formula & symmetry & case & functional & remark & volume per atom [A^3/atom] & measured \\
\hline
SnGe8C3 & Pmm2 & - & PBEsol & - & 17.9 & - \\
monoclinic Ca$_5$VO$_6$ & C2/m & uniaxially strained by -1% along [010] & HSE06 & not the ground state & 13.0 & - \\
monoclinic GaScIn$_2$N$_4$ & Cm & - & r2SCAN & - & 11.6 & - \\
hexagonal RhAl$_3$ & P6$_3$/mmc & - & PBEsol & - & 15.1 & - \\
rhombohedral BeZn$_3$S$_3$Se & R3m & - & r2SCAN & - & 18.9 & - \\
AgCuZn2 & I-4m2 & - & r2SCAN & - & 14.1 & - \\
wurtzite cadmium selenide & P6$_3$mc & - & rSCAN & - & 29.0 & volume = 28.05 Å³/atom (diffraction) \\
Al5AsSb4 & Cm & - & PBEsol & - & 27.8 & - \\
trigonal ScInW$_2$O$_8$ & P-3m1 & - & PBEsol & - & 17.8 & - \\
monoclinic F (fluorine) & C2/m & - & PBEsol+D3(BJ) & - & 14.2 & - \\
tetragonal Al$_4$N$_2$PAs & I-4 & - & PET-OMat-S (machine-learned potential) & - & 15.3 & - \\
rhombohedral Mg$_3$Zn$_4$S$_5$Se$_2$ & R3m & - & HSEsol & - & 21.4 & - \\
orthorhombic SrCaAuAg & Amm2 & - & PET-OMAD-S (machine-learned potential) & - & 27.1 & - \\
orthorhombic Cd$_2$Hg$_2$SeTe$_3$ & Pmm2 & - & Stillinger-Weber (force field) & - & 32.3 & - \\
Ga3AlPAs3 & Pmm2 & - & SevenNet-0 (machine-learned potential) & - & 22.9 & - \\
Pt5AlSn & P4/mmm & - & PET-OMat-S (machine-learned potential) & - & 17.1 & - \\